First-principles data

Task: estimate the r2SCAN+U result for PuSb₄O₁₂ (space group Im3̄).
Answer: volume per atom 12.9 Å³ per atom

Q: What does DFT (r2SCAN) give for rhodium gallium germanide (RhGaGe₂) (space group Cmcm)?
A: The volume per atom is 16.5 Å³ per atom.

Q: What does DFT (r2SCAN) give for palladium silver telluride (Pd₈AgTe₂) (space group C2/m)?
A: The volume per atom is 16.9 Å³ per atom.

Task: estimate the DFT (r2SCAN) result for intermetallic Sc₃ZrRu₂ (space group P4/mmm).
Answer: volume per atom 18.9 Å³ per atom

Task: estimate the DFT (r2SCAN) result for sodium barium platinum hydride (NaBaPtH₃) (space group P6₃/mmc).
Answer: volume per atom 16.4 Å³ per atom

Q: What does DFT (r2SCAN) give for La₃ReO₆Cl₃ (space group P6₃/m)?
A: The volume per atom is 16.2 Å³ per atom.

Task: estimate the r2SCAN+U result for manganese chromate (MnCrO₄) (space group C2/m).
Answer: volume per atom 13.0 Å³ per atom
When MnCrO4 (Cmcm) is measured, the volume is 12.84 Å³/atom (298 K, diffraction).

Q: What does DFT (r2SCAN) give for lanthanum nickel boride (LaNi₃B) (space group Imma)?
A: The volume per atom is 14.3 Å³ per atom.

Task: estimate the DFT (r2SCAN) result for intermetallic Rh₂PtIn (space group I4̄m2).
Answer: volume per atom 15.5 Å³ per atom

Task: estimate the DFT (r2SCAN) result for ScMgPtIn (space group F-43m).
Answer: volume per atom 18.8 Å³ per atom

Task: estimate the DFT (r2SCAN) result for intermetallic Ta₅Ru (space group P4/mmm).
Answer: volume per atom 17.2 Å³ per atom

Q: What does r2SCAN+U give for sodium uranium iodide (NaUI₆) (space group C2)?
A: The volume per atom is 45.5 Å³ per atom.